{"compound": "Cu3BrI2", "space_group": "Cm", "system": "Cm order", "method": "PET-MAD-S 1.6 (machine-learned potential)", "bulk modulus [GPa]": 48}
{"compound": "δ-zinc chloride", "system": "uniaxial strain ε = -2.4% along [010]", "method": "PBE0@PBE", "calculated band gap [eV]": 6.40}
{"compound": "Pt₂NiGe₂", "space_group": "Amm2, no. 38", "method": "MACE-MPA-0 (machine-learned potential)", "shear modulus (Hill average) [GPa]": 49.49, "Young's modulus (Hill average) [GPa]": 134.1, "Poisson's ratio (Hill average)": 0.355, "longitudinal speed of sound in a polycrystal [km/s]": 4.152, "transverse speed of sound in a polycrystal [km/s]": 1.968, "elastic Debye temperature [K]": 264.7}
{"compound": "BaSrFeBiO6", "space_group": "F-43m", "method": "PBEsol", "remark": "not the ground state", "lattice constant a [Å]": 8.185, "density [g/cm³]": 7.096, "mean distance to the nearest neighbour [Å]": 2.113, "shortest distance from O to its first shell of neighbours [Å]": 1.873, "longest distance from O to its first shell of neighbours [Å]": 1.873}
{"compound": "FeCo₂Pt", "space_group": "P2/m, no. 10", "system": "applied [010]–[100] shear of +2.25%", "method": "PBEsol", "magnetic moment [μB per atom]": 1.60}
{"compound": "WFe2Al", "space_group": "Fm-3m", "method": "PBE", "remark": "not the ground state", "density [g/cm³]": 10.68, "mean distance to the nearest neighbour [Å]": 2.535, "lattice constant a [Å]": 5.853, "mean distance from the W site to its 8 nearest neighbours [Å]": 2.535}
{"compound": "tetragonal hafnium oxide", "system": "(001)-plane biaxial strain: +1.5%", "method": "PET-OMAD-S (machine-learned potential)", "remark": "without LO-TO splitting", "highest zone-center phonon [cm⁻¹]": 634, "observed": "unstrained HfO2 (monoclinic, P21/c): highest zone-centre phonon = 774 cm⁻¹ (highest Raman-active mode, Raman spectroscopy)"}
{"compound": "silver", "space_group": "Fm3̄m, no. 225", "method": "PBE", "Poisson's ratio (Hill average)": 0.358, "longitudinal speed of sound in a polycrystal [km/s]": 3.627, "transverse speed of sound in a polycrystal [km/s]": 1.708, "elastic Debye temperature [K]": 219.2, "observed": "Poisson's ratio = 0.38 (bulk), longitudinal speed of sound = 3.65 km/s (isotropic), transverse speed of sound = 1.6 km/s (0.99 fine), Debye temperature = 227 K (from the heat capacity)"}
{"compound": "CdHgBr4", "space_group": "P-4m2", "system": "+1% biaxial strain in the (001) plane", "method": "PBE+D3(BJ)", "mean electronic relative permittivity": 4.336, "long-wavelength refractive index (mean over directions)": 2.082}
{"compound": "SnSi₇", "space_group": "R3, no. 146", "system": "(112̄0)-plane biaxial strain: -4.5%", "method": "PBEsol", "energy relative to the unstrained cell [meV/atom]": 46.44, "mean in-plane stress, positive in tension [GPa]": -8.332}
{"compound": "Sn₄Ge₃C", "space_group": "P4̄3m, no. 215", "method": "LDA", "formation energy [eV per atom]": 0.37}
{"compound": "hcp cesium", "method": "PET-OMAD-S (machine-learned potential)", "remark": "without LO-TO splitting", "highest zone-center phonon [cm⁻¹]": 59}
{"compound": "Re₂Pb", "space_group": "I4/mmm, no. 139", "method": "PBE", "remark": "without LO-TO splitting", "highest zone-center phonon [cm⁻¹]": 213}
{"compound": "scandium tantalate", "space_group": "P4̄m2, no. 115", "method": "PBEsol", "volume [Å³ per atom]": 10.4}
{"compound": "bismuth scandate", "space_group": "Pm3̄m, no. 221", "system": "constrained to the BiAlO₃ lattice", "method": "LAK", "calculated band gap [eV]": 1.80}
{"compound": "YCl3", "system": "sheet, -1.5% biaxial strain in its plane", "method": "PET-OMAD-S (machine-learned potential)", "energy relative to the unstrained cell [meV/atom]": 1.657, "mean in-plane stress, positive in tension [N/m]": -0.353}
{"compound": "theta-tantalum nitride", "system": "(0001)-plane biaxial strain: +0.5%", "method": "PBEsol", "remark": "without LO-TO splitting", "highest zone-center phonon [cm⁻¹]": 547}
{"compound": "TaW₃Si₃Ge", "space_group": "Pmm2, no. 25", "system": "(100)-plane biaxial strain: -0.8%", "method": "PBEsol", "volume [Å³ per atom]": 14.9}
{"compound": "In₂CS", "space_group": "P3m1, no. 156", "method": "MACE-MPA-0 (machine-learned potential)", "volume [Å³ per atom]": 21.0}
{"compound": "CoPtNi", "space_group": "P3m1, no. 156", "method": "EAM (force field)", "bulk modulus [GPa]": 187}
{"compound": "LaMnO3", "space_group": "Pnma", "method": "r2SCAN", "largest spin moment on one atom [μB]": 3.760, "observed": "ordered moment = 3.7 μB (for Mn)"}
{"compound": "zinc-blende GaAs", "space_group": "F-43m", "system": "+4.5% uniaxial strain along [110]", "method": "r2SCAN+rVV10", "lowest optical phonon at the zone centre (negative if imaginary) [cm⁻¹]": 253.1}
{"compound": "YSc₂InN₄", "space_group": "P2/m, no. 10", "method": "MACE-MPA-0 (machine-learned potential)", "formation energy [eV per atom]": -1.33}
{"compound": "CoCu₃Al₃", "space_group": "R3m, no. 160", "system": "(0001)-plane biaxial strain: +1.2%", "method": "PBEsol", "magnetic moment [μB per atom]": 0.08}
{"compound": "FePtNi6", "space_group": "Fm-3m", "method": "LDA", "density of states within about 0.2 eV of the Fermi level [states/eV per atom]": 1.188, "spin polarisation near the Fermi level [%]": -64.57, "largest spin moment on one atom [μB]": 2.891}
{"compound": "YInGeSiO₇", "space_group": "P1, no. 1", "system": "(001) plane strained biaxially by +2%, remaining dimensions unchanged", "method": "PBEsol", "remark": "doubtful", "hole mass (harmonic mean over directions) [m_e]": 2.199}
{"compound": "MnFeSSe", "system": "2D sheet, uniaxially strained in-plane by +2.4%, normal to a shortest lattice vector", "method": "HSEsol", "remark": "doubtful", "magnetic moment [μB per atom]": 0.25}
{"compound": "sodium manganese dioxide", "space_group": "P1̄, no. 2", "system": "at 4.5 gigapascals", "method": "PBE", "density [g/cm³]": 4.281, "mean distance to the nearest neighbour [Å]": 2.020, "mean distance from the Na site to its 2 nearest neighbours [Å]": 2.329, "observed": "NaMnO2 (β, Pmmn) at ambient pressure: density = 4.2 g/cm³"}
{"compound": "TaWSe2Te2", "space_group": "P3m1", "method": "rev-vdW-DF2", "calculated band gap [eV]": 0.00}
{"compound": "W₃Hf₂Si₁₀", "space_group": "C2/m, no. 12", "method": "r2SCAN", "mean distance from the Hf site to its 10 nearest neighbours [Å]": 2.714}
{"compound": "Li₂AuBi", "space_group": "F4̄3m, no. 216", "method": "PBEsol", "density [g/cm³]": 9.255, "mean distance to the nearest neighbour [Å]": 2.903, "lattice constant a [Å]": 6.704, "mean distance from the Bi site to its 8 nearest neighbours [Å]": 2.903, "observed": "a = 6.65 Å (fcc, 16 atoms per cell, sample contained a second phase, X-ray diffraction)"}
{"compound": "rutile GeO2", "space_group": "P42/mnm", "system": "+1% biaxial strain in the (001) plane", "method": "LDA", "calculated band gap [eV]": 1.41, "observed": "unstrained GeO2 (rutile, P42/mnm): band gap = 4.68 eV"}